Calculated properties

With revTPSS, we obtain for cubic TiSi3Ge4 (P-43m, cubic) a cell volume per atom of 23 Å3/atom.
As measured, TaF5 (C2/m) has a volume of 14.23 Å³/atom (diffraction). Calculations on tetragonal TaF5 (tantalum pentafluoride) (I4/m, tetragonal) with r2SCAN+D3(BJ) yield a cell volume per atom of 14 Å3/atom.